Calculated properties

triclinic Ga3In3NP4As (space group #1) by HSE06 -> formation energy -0.32 eV atom⁻¹
orthorhombic VCa2O3 (space group #71), neutral vanadium antisite on the Ca site, calculated in a cell of 36 atoms by r²SCAN-L -> total magnetic moment per cell 3 Bohr magnetons, maximum atom-resolved spin moment 2.518 Bohr magnetons
PtB (space group P-3m1), (11-20) surface, 6.1 Å film by GGA-PBEsol -> electron work function 5.07 eV
RuBiO4 (space group Cmcm) by GGA-PBEsol -> near-Fermi-level density of states (DOS, window half-width ≈ 0.4 eV) 0.510 states/eV per atom, spin polarization ratio near the Fermi energy 12.39 %, maximum atom-resolved spin moment 0.362 Bohr magnetons
trigonal CdCa2O3 (space group #164), N substitutional on O (next to 3 Ca and 3 Cd), 1 out of 12 by r²SCAN (remark: doubtful: the run may have ended in a false, metastable or unconverged electronic or spin state) -> maximum atom-resolved spin moment 0.481 Bohr magnetons
orthorhombic NbTaSbO7F (space group #38) by HSE06+BSE -> n at 589 nm including e–h interaction 2.280
MgPb7Se8 (space group C2/m), Sb substituting for Se (site 4 of 4), 6.25% Sb by r²SCAN -> lattice parameter a 28.42 Å, length of lattice vector b 4.283 Å, lattice constant c 7.529 Å, avg. dopant–NN distance (6 neighbors) 3.065 Å, volumetric strain based on volume per atom 0.398 %
CrSb3Se6S2 (space group C2/m) by r²SCAN+rVV10 -> formation energy -0.37 eV atom⁻¹
β-MoMgO4 (space group #12), Si substitutional on O (site 2 of 5), 1 out of 32 by PBEsol+DMFT -> largest long-lived d-shell local moment in the paramagnetic state 0.910 Bohr magnetons, largest instantaneous d-electron local moment 1.726 Bohr magnetons
trigonal NiRu(11-20) (space group #156), 5.2-Å-thick slab by HSEsol (remark: doubtful: it includes the strain energy of another functional's geometry) -> surface energy 2.34 J m⁻²
Li2NiO3 (space group C2/m), (010) surface, 12.6 Å film by HSE06 -> total magnetic moment per atom 0.11 μB/atom
tetragonal AuPd5Mg4(110) (space group #123), 4.5-Å-thick slab by PET-MAD-S 1.6 (machine-learned potential) -> surface energy 1.19 J m⁻²
monoclinic Co3FeSr4N8 (space group #8) by r²SCAN -> theoretical density 5.193 g/cm3, mean NN distance 1.950 Å, lattice parameter a 10.98 Å, length of lattice vector b 5.519 Å, lattice constant c 7.339 Å, β (conventional cell) 90.29 °
hexagonal GaRu3 (space group #194) by r²SCAN -> mean atomic volume 13.7 Å3/atom
trigonal SnPtLa (space group #157), In substitutional on Sn, 1 out of 9 by GGA-PBEsol -> near-Fermi-level density of states (DOS, window half-width ≈ 0.4 eV) 0.344 states/eV per atom
orthorhombic GaCd2AgS4 (space group #31), C substitutional on S (site 1 of 3), 1 out of 16 by r²SCAN (remark: doubtful) -> maximum atom-resolved spin moment 0.859 Bohr magnetons
trigonal GaRbPH (space group #156), neutral vacant Rb site, pure-element reservoirs, 36-atom supercell by HSE06 (remark: doubtful: it includes the strain energy of another functional's geometry) -> formation energy E_f 2.44 eV
tetragonal FeMnSi4 (space group #123), Ga substitutional on Si (next to 4 Mn and 1 Si), 1 out of 36 by GGA-PBEsol -> near-Fermi-level density of states (DOS, window half-width ≈ 0.4 eV) 0.521 states/eV per atom, spin polarization ratio near the Fermi energy -12.65 %, total magnetic moment per cell 4.591 Bohr magnetons, maximum atom-resolved spin moment 0.515 Bohr magnetons
tetragonal Zn2Rh2NbHf7 (space group #99), middle pair by GAM -> near-Fermi-level density of states (DOS, window half-width ≈ 0.4 eV) 0.666 states/eV per atom
CdZn3S4 (space group R3m) by HSE06 -> calculated energy band gap 2.68 eV [expt.: Cd0.25Zn0.75S (alloy, P63mc): band gap = 3.2 eV (film, optical absorption)]
monoclinic BiKO2(100) (space group #15), 6.4-Å-thick slab by GGA-PBEsol -> calculated minimum direct band gap 2.292 eV
CaY2Se4 (space group Imma) by HSEsol+SOC -> calculated minimum direct band gap 1.735 eV, hole eff. mass (directional harmonic avg.) 0.524 mₑ
Heusler SnCuNi2 by r²SCAN -> lattice parameter a 5.922 Å, theoretical density 9.583 g/cm3, mean NN distance 2.564 Å, mean bond length at the Ni site for 8-fold coordination 2.564 Å [expt.: a = 5.932 Å (diffraction)]
Pd8Te (space group I4/mmm) by PET-MAD-S 1.6 (machine-learned potential) -> GH 30.33 GPa, VRH Young's modulus 85.51 GPa, single-crystal elastic constant C11 227.0 GPa, single-crystal elastic constant C12 107.7 GPa, single-crystal elastic constant C13 139.4 GPa, single-crystal elastic constant C33 192.4 GPa